{"compound": "Ba2NbO6Zr", "space_group": "No. 123", "method": "SevenNet-0 (machine-learned potential)", "mean atomic volume [Å³ per atom]": 14.9}
{"compound": "ullmannite (NiSSb)", "system": "+0.8% biaxial strain in the (001) plane", "method": "PBEsol", "mean atomic volume [Å³ per atom]": 16.9, "measured": "unstrained NiSSb (P213): volume 16.95 Å³/atom (diffraction)"}
{"compound": "PbTe", "space_group": "P63/mmc", "system": "-4.5% biaxial strain in the (0001) plane", "method": "GFN1-xTB (tight binding)", "strain energy per atom [meV atom⁻¹]": 29.90, "average in-plane stress (tensile positive) [GPa]": -3.587}
{"compound": "CuPt-ordered AsIn2P", "space_group": "No. 160", "system": "-0.5% uniaxial strain along [0001]", "method": "PBEsol", "remark": "doubtful: the gap is so narrow that the bands may be crossed or inverted", "calculated band-gap energy [eV]": 0.03}